Computed values

According to PBE0, tetragonal H6PNO4 has a calculated widest gap near the Fermi level of 8.266 eV and a calculated gap between filled and empty levels of 8.266 eV. In experiments on H6PNO4 (I-42d), the optical gap is 6.8 eV (approximate one-photon absorption edge).
According to B1WC, cadmium substituting for silicon in alpha-quartz SiO2 [P3221] (substitution level 1/18) has a calculated widest gap near the Fermi level of 5.163 eV, a calculated gap between filled and empty levels of 1.143 eV, a net spin moment of the cell of 2 μB and a largest spin moment on one atom of 0.452 μB. When undoped SiO2 (quartz, P3121) is measured, the band gap is 9.0 eV (approximate).
According to HSEsol, ScCuZrSe4 [Imma] has a calculated widest gap near the Fermi level of 0.376 eV and a calculated gap between filled and empty levels of 0.376 eV.
At the HSE06 level, cobalt substituting for beryllium in zinc-blende BeSe [F-43m] (substitution level 1/16) shows a calculated widest gap near the Fermi level of 2.859 eV, a calculated gap between filled and empty levels of 2.859 eV, a net spin moment of the cell of 3 μB and a largest spin moment on one atom of 2.529 μB. In experiments on undoped BeSe (adamantine, F-43m), the band gap is 4.3 eV (300 K).
According to r²SCAN, ScAlN2 [Pm] has a calculated widest gap near the Fermi level of 1.160 eV and a calculated gap between filled and empty levels of 1.160 eV.
According to r²SCAN, In3Ga2PAs4 [Cm] has a calculated widest gap near the Fermi level of 0.485 eV and a calculated gap between filled and empty levels of 0.485 eV.
At the HSE06 level, GdTl9Te6 [I4/m] (remark: doubtful) shows a calculated widest gap near the Fermi level of 0.630 eV and a calculated gap between filled and empty levels of 0.630 eV.
According to PBEsol, nitrogen substituting for oxygen (site 2 of 2) in LuH2O2Cl [Pnma] (12.5% N-doped) has a calculated widest gap near the Fermi level of 3.152 eV and a calculated gap between filled and empty levels of 0.428 eV.
According to PBEsol, Hg substituting for Zn in ZnTe [P6422] (1 in 12) has a calculated widest gap near the Fermi level of 0.260 eV and a calculated gap between filled and empty levels of 0.260 eV. Experimentally, undoped ZnTe (F-43m) has a band gap of 2.26 eV (298 K).
According to HSE06, Y3ScO6 [Cmc21] has a calculated widest gap near the Fermi level of 5.405 eV and a calculated gap between filled and empty levels of 5.405 eV.
At the HSE06 level, neutral scandium on the indium site (site 1 of 2) in ScIn2N3 [P3m1] (calculated in a cell of 24 atoms) shows a calculated widest gap near the Fermi level of 1.990 eV and a calculated gap between filled and empty levels of 1.990 eV.
At the rVV10 level, phosphorus substituting for tellurium in SbTeBr [C2/m] (substitution level 1/12) shows a calculated widest gap near the Fermi level of 0.636 eV and a calculated gap between filled and empty levels of 0.000 eV.
According to r²SCAN, antimony substituting for germanium in pyrochlore Lu2Ge2O7 (substitution level 1/8) has a calculated widest gap near the Fermi level of 3.194 eV and a calculated gap between filled and empty levels of 0.000 eV.
According to SCAN, lead substituting for cadmium in zinc-blende CdTe [F-43m] (substitution level 1/16) has a calculated widest gap near the Fermi level of 0.840 eV and a calculated gap between filled and empty levels of 0.840 eV. Measurements on undoped CdTe (F-43m) find a band gap of 1.44 eV (298 K).
According to HSE06, indium substituting for mercury in HgGa2S2Se2 [C2] (substitution level 1/5) has a calculated widest gap near the Fermi level of 1.997 eV and a calculated gap between filled and empty levels of 0.000 eV.
According to HSE06+D3(BJ), PdSnS4 [P2/m] has a calculated widest gap near the Fermi level of 0.621 eV and a calculated gap between filled and empty levels of 0.621 eV.
According to TM, silicon substituting for boron (site 2 of 2) in Ca4LuB3O10 [Cm] (substitution level 1/6) has a calculated widest gap near the Fermi level of 3.145 eV and a calculated gap between filled and empty levels of 0.648 eV.
According to HSE06, Li2InAlSe4 [I-42m] has a calculated widest gap near the Fermi level of 2.553 eV and a calculated gap between filled and empty levels of 2.553 eV.
At the HSE06 level, germanium substituting for zinc in Zn2PN3 [Cm] (substitution level 1/12) shows a calculated widest gap near the Fermi level of 2.551 eV and a calculated gap between filled and empty levels of 2.551 eV. As measured, undoped Zn2PN3 (Cmc21) has a band gap of 3.7 eV (powder, diffuse reflectance).
According to B3PW91, BaMgPF [P4/nmm] has a calculated widest gap near the Fermi level of 2.896 eV and a calculated gap between filled and empty levels of 2.896 eV.
At the HSE06 level, bismuth substituting for niobium in Ba2LaNbO6 [C2/m] (substitution level 1/4) shows a calculated widest gap near the Fermi level of 4.074 eV and a calculated gap between filled and empty levels of 4.074 eV.
According to HSE06, a neutral potassium vacancy in K2NaRhH6 [P-3m1] (calculated in a cell of 30 atoms) has a calculated widest gap near the Fermi level of 3.341 eV, a calculated gap between filled and empty levels of 0.000 eV, a net spin moment of the cell of 1 μB and a largest spin moment on one atom of 0.169 μB.
At the HSE06 level, Li4MoO5 [P-1] shows a calculated widest gap near the Fermi level of 4.342 eV and a calculated gap between filled and empty levels of 4.342 eV.
At the LDA level, rock-salt GaN shows a calculated widest gap near the Fermi level of 0.441 eV and a calculated gap between filled and empty levels of 0.441 eV. When GaN (P63mc) is measured, the band gap is 3.3 eV (0 K, direct).
At the rev-vdW-DF2 level, Br substituting for Te (next to 2 Hg and 2 Zn) in HgZn3Te4 [Pmm2] (1 in 16) shows a calculated widest gap near the Fermi level of 0.479 eV and a calculated gap between filled and empty levels of 0.000 eV.
At the LDA level, Cd3In2GeO8 [P1] shows a calculated widest gap near the Fermi level of 0.229 eV and a calculated gap between filled and empty levels of 0.229 eV.
At the HSE06 level, bromine substituting for tellurium (site 5 of 5) in MgHg4Te5 [Cm] (substitution level 1/15) shows a calculated widest gap near the Fermi level of 0.556 eV and a calculated gap between filled and empty levels of 0.000 eV.
At the HSE06 level, tin substituting for arsenic (site 1 of 2) in In2Al2PAs3 [Amm2] (substitution level 1/12) (remark: doubtful: the moment doesn't fit the electron count, so bands are partly filled on this k-mesh) shows a calculated widest gap near the Fermi level of 0.424 eV, a calculated gap between filled and empty levels of 0.000 eV, a net spin moment of the cell of 0.750 μB and a largest spin moment on one atom of 0.118 μB.
According to PBE0, a neutral titanium vacancy (next to 3 S and 3 Se) in TiSnS3Se [P3m1] (calculated in a cell of 36 atoms) has a calculated widest gap near the Fermi level of 1.512 eV and a calculated gap between filled and empty levels of 1.512 eV.
At the r²SCAN level, InAl3PAs3 [R3m] shows a calculated widest gap near the Fermi level of 1.775 eV and a calculated gap between filled and empty levels of 1.775 eV.
According to HSE06+D3(BJ), PtPbBi6I12 [R-3] has a calculated widest gap near the Fermi level of 1.778 eV and a calculated gap between filled and empty levels of 1.778 eV.
According to RS-DDH, palmierite-type Sr3V2O8 has a calculated widest gap near the Fermi level of 6.306 eV and a calculated gap between filled and empty levels of 6.306 eV. In experiments on Sr3V2O8 (R-3m), the band gap is 3.75 eV (powder, UV-vis diffuse reflectance).